Crystal; Symmetry; Case; Theory; Calculated E_gap [eV]; measured
MgSn₅; R32; -; rev-vdW-DF2; 0.0; -
gallium tantalate; Cmmm; +1% [100] uniaxial strain; QSGW; 4.7; unstrained GaTaO4 (P2/c): band gap 4.61 eV (powder, diffuse reflectance)
K3RbCl4; Cmmm; -; DD-PBE0; 8.8; -
MgTiN₂; R3̄m; 4.5 GPa; HSE06; 1.3; -